Calculated properties

Tl2PdRuCl6 [Fm-3m]
functional: r²SCAN+rVV10
formation energy per atom: -0.86 eV atom⁻¹

B<sub>5</sub>Re<sub>2</sub>ScW<sub>2</sub> [Cmcm, no. 63]
functional: r²SCAN
density: 13.36 g/cc
cohesive energy per atom: 7.06 eV atom⁻¹
electronic DOS g(E<sub>F</sub>): 0.38 per eV per atom

In<sub>3</sub>NbTe<sub>4</sub> [I-43m, no. 217]
functional: HSE
magnetization M: 0.00 μB/atom

BaO<sub>3</sub>Te [P2<sub>1</sub>/m, no. 11]
functional: HSE
theoretical E<sub>gap</sub>: 3.89 eV
measured: optical gap 3.8 eV (from a Tauc plot for direct transitions, at an unstated temperature, by diffuse reflectance, on a powder)

Hf<sub>2</sub>N<sub>5</sub>ScTi [Cm, no. 8]
functional: r²SCAN+rVV10
theoretical direct gap E<sub>g</sub>^dir: 2.40 eV

AlCOSc [R-3m, no. 166]
functional: r²SCAN+rVV10
formation energy with respect to competing phases: 15 meV atom⁻¹

Hf2N2Te [Fmm2]
functional: r²SCAN
V/N: 17.7 Å^3/atom

CrCs<sub>2</sub>I<sub>4</sub> [P4/mmm, no. 123]
functional: r²SCAN+rVV10 fit to orders, mean field
mean-field Néel temperature T_N from energy mapping: 25 K

Ba<sub>2</sub>CuO<sub>6</sub>Te [I4/mmm, no. 139]
functional: r²SCAN
maximum local moment m<sub>max</sub>: 0.66 μ_B
saturation magnetization: 0.00 T
energy by which FM order is favored over the best competing order: -26 meV per magnetic atom

B<sub>4</sub>EuFe<sub>2</sub>Os<sub>2</sub> [P-4, no. 81]
functional: GGA-PBE
maximum local moment m<sub>max</sub>: 6.50 μ_B
saturation magnetization: 0.54 T
magnitude of the spin polarization at the Fermi level: 65 %
energy by which FM order is favored over the best competing order: -52 meV per magnetic atom

BeH<sub>3</sub>Li [P-1, no. 2]
functional: r²SCAN
theoretical direct gap E<sub>g</sub>^dir: 5.27 eV

Co<sub>2</sub>O<sub>5</sub>P [I4<sub>1</sub>/amd, no. 141]
functional: r²SCAN
theoretical E<sub>gap</sub>: 0.00 eV

LiNaO<sub>4</sub>W [I2<sub>1</sub>2<sub>1</sub>2<sub>1</sub>, no. 24]
functional: HSE
theoretical E<sub>gap</sub>: 6.44 eV

Li<sub>2</sub>MgS<sub>2</sub> [P-4m2, no. 115]
functional: r²SCANh
V/N: 18.1 Å^3/atom

ordered HfSnSe<sub>2.5</sub>S<sub>0.5</sub> [Pmn2<sub>1</sub>, no. 31]
functional: r²SCAN
density: 6.13 g/cc
formation energy with respect to competing phases: 17 meV atom⁻¹
cohesive energy per atom: 4.62 eV atom⁻¹

CdIrY<sub>2</sub> [Fm-3m, no. 225]
functional: GGA-PBE
formation energy per atom: -0.55 eV atom⁻¹